Calculated properties

Crystal & Space group & System & measured & Theory & Remark & Result \\
\hline
TiSiO4 & F-43m & - & - & PBEsol & without LO-TO splitting & highest zone-center phonon frequency 1071 cm⁻¹ \\
WMoC & R3m, no. 160 & - & - & r2SCAN & - & resistivity at 300 K 13.5 μΩ cm \\
CaMg$_2$Bi$_2$ & P-3m1, no. 164 & - & hole mass 0.46 m_e (single crystal, density-of-states mass from room-temperature Seebeck and Hall data) & PBEsol & - & hole mass (harmonic mean over directions) 0.093 m_e; shear modulus (Hill average) 24.00 GPa; Young's modulus (Hill average) 59.54 GPa; elastic constant C11 72.57 GPa; elastic constant C12 26.29 GPa \\
zinc-blende mercury(II) selenide & - & at a pressure of 6 GPa & HgSe (F-43m) at ambient pressure: volume 27.98 Å³/atom (diffraction) & Stillinger-Weber (force field) & - & volume 25.5 Å³ per atom \\
B2 ScCd & Pm-3m, no. 221 & - & - & PBEsol & - & density of states within about 0.2 eV of the Fermi level 1.053 states/eV per atom; mean Fermi velocity 3.315 10⁵ m/s; Drude plasma energy (mean over directions) 4.161 eV; resistivity times mean free path, ρλ (mean over directions) 11.29 10⁻¹⁶ Ω m² \\
GaAl$_2$As$_3$ & I-4m2, no. 119 & - & - & PET-MAD-S 1.6 (machine-learned potential) & - & mean lattice thermal conductivity at 300 K 41.04 W/(m K); lattice thermal conductivity across the c axis at 300 K 44.59 W/(m K); mean lattice thermal conductivity at 300 K with a single isotope of each element 41.55 W/(m K) \\
GaAlAs$_2$ & R-3m, no. 166 & - & - & PBEsol & - & density of states within about 0.2 eV of the Fermi level 0.493 states/eV per atom; mean Fermi velocity 7.388 10⁵ m/s; shear modulus (Hill average) 20.49 GPa; Young's modulus (Hill average) 56.83 GPa; elastic constant C11 112.0 GPa; elastic constant C12 65.18 GPa \\
Ga3Pt & Pm-3n & - & - & PBEsol & - & formation energy -0.30 eV per atom \\